Simulation summary

rutile VO2, (100)-oriented surface, slab thickness = 6.8 Å / r2SCAN / computed band gap: 0.00 eV; vs experiment: bulk VO2 (phase not stated): optical gap 0.6 eV (threshold of d-d transitions, semiconducting phase, optical absorption)
CsTi2CP (space group P4mm) / PBEsol / computed band gap: 0.00 eV
Fe-Ni compound Fe3Ni2 (space group Fmmm), (010)-oriented surface, slab thickness = 7.5 Å / PBEsol / computed band gap: 0.00 eV
Ti4SiPd (space group P-6m2), (11-20)-oriented surface, slab thickness = 4.5 Å / PW91 / computed band gap: 0.00 eV
rutile TiO2 / HSE06 / computed band gap: 3.46 eV; vs experiment: band gap 3.0 eV (rutile)
rock-salt AgCl (space group Fm-3m), (001) surface, 16.3 Å film / PBE0@PBE / computed band gap: 3.24 eV; vs experiment: bulk AgCl (Fm-3m): band gap 3.2 eV (indirect)
GaAlO3 (gallium aluminum oxide) (space group R3c), (11-20)-oriented surface, slab thickness = 7.4 Å / PBEsol+D3 / computed band gap: 2.09 eV; vs experiment: GaAlO3 (alloy, R-3c): band gap 6.45 eV (film, XPS energy-loss onset)
Ni-Cu compound NiCu (space group Pm-3m) / PBE / computed band gap: 0.00 eV
chalcopyrite ZnSnAs2 (space group I-42d), (110) surface, 4.1 Å film / HSE06 / computed band gap: 1.50 eV; vs experiment: bulk ZnSnAs2 (I-42d): band gap 0.75 eV
Nb-Ru-Al compound NbRuAl2 (space group I-4m2), (100)-oriented surface, slab thickness = 3.9 Å / PBEsol / computed band gap: 0.00 eV
ordered GaAs0.4Sb0.6, (100) surface slab, parent-cubic {110} orientation, thickness of about 8 Å, with replacement of the outermost arsenic by phosphorus / HSE06 / computed band gap: 1.42 eV
Ga3PAs2 (space group Imm2) / r2SCAN+D3(BJ)-ATM / computed band gap: 1.08 eV